Computed values

Crystal & Symmetry & Case & Method & Remark & Result & observed \\
\hline
YGaO3 & R-3 & R-3 ordering, 43% unlike pairs & RPBE & - & electron effective mass m* 0.32 mₑ & - \\
CuCrO2 & C2/m & (001)-plane biaxial strain: +1% & CHGNet 0.3.0 (machine-learned potential) & doubtful & ΔE vs. the undeformed cell 0.962 meV per atom; mean in-plane stress (negative in compression) 1.305 GPa & - \\
Ca2SiO4 & P2_1/c & ε = -4.5% along [100], all other strain components zero & DFT (PBEsol) & - & average nearest-neighbour interatomic distance 1.808 angstrom; shortest Ca–neighbor distance in the first coordination shell 2.243 angstrom; largest Ca–ligand distance in the first coordination shell 2.563 angstrom & - \\
Na5Mn6O12 & P1 & - & r2SCAN meta-GGA & - & total magnetic moment per atom 0.65 μB per atom & - \\
VO2(R) & - & - & PET-OMat-S (machine-learned potential) & doubtful: it relaxed to a cell whose proportions differ from the given one's by over 8% & cell volume per atom 10.3 Å^3/atom & volume = 9.77 Å³/atom (diffraction) \\
InBAsBi & R3m & - & r2SCAN+D3(BJ) & - & N(E) within ~0.2 eV of E_F 0.353 states/eV per atom; average electron speed at the Fermi level 9.092 10⁵ m/s & - \\
Sn2AsBr & Pmn21 & - & rev-vdW-DF2 & - & theoretical smallest direct gap 0.727 eV & - \\
Cd3ZnS3Se & Pm & - & Stillinger-Weber (force field) & - & cell volume per atom 24.3 Å^3/atom & - \\